At the r2SCAN level, Ba2Gd2Co4O11 [Pmmm] shows a theoretical density of 7.31 g/cm³, an energy relative to the most stable decomposition products of 70 meV atom⁻¹, an atomisation energy per atom of 5.54 eV/atom and a DOS at the Fermi level of 0.22 per eV per atom.
At the r2SCAN level, ZnNi(CN)2 [P3m1] shows a theoretical density of 4.23 g/cm³, an energy relative to the most stable decomposition products of 415 meV atom⁻¹, an atomisation energy per atom of 4.86 eV/atom and a DOS at the Fermi level of 0.17 per eV per atom.
Experiment gives K2B6O10 (phase not stated) a formation enthalpy of -1107.4 kcal/mol (polycrystal, 298 K, solution calorimetry). At the HSE06 level, KB3O5 (potassium triborate) [C2] shows an E_f of -2.46 eV/atom.
According to HSE06, RbMn2AlO6 [Cmcm] has a calculated E_gap of 4.16 eV.
Experimentally, BaAl2O4 (P63) has an optical gap of 6.5 eV (roughly, at 10 K, by ultraviolet excitation spectroscopy, on a powder). According to HSE06, hexagonal barium aluminate [P6_3] has a calculated E_gap of 5.83 eV.
Experiment gives PdF2 (phase not stated) a density of 5.8 g/cm³ (293 K) and a cohesive energy of 3.46 eV per atom (heats of formation). According to r2SCAN, PdF2 [Pbca] has a theoretical density of 5.56 g/cm³, an energy relative to the most stable decomposition products of 39 meV atom⁻¹ and an atomisation energy per atom of 3.33 eV/atom.
At the r2SCAN level, NaInS2 [I-42d] shows a theoretical density of 3.16 g/cm³ and an atomisation energy per atom of 3.41 eV/atom.
According to r²SCAN+rVV10, ordered OsGe0.25Si0.75 [R3] has a theoretical density of 13.93 g/cm³, an energy relative to the most stable decomposition products of 53 meV atom⁻¹ and an atomisation energy per atom of 6.85 eV/atom.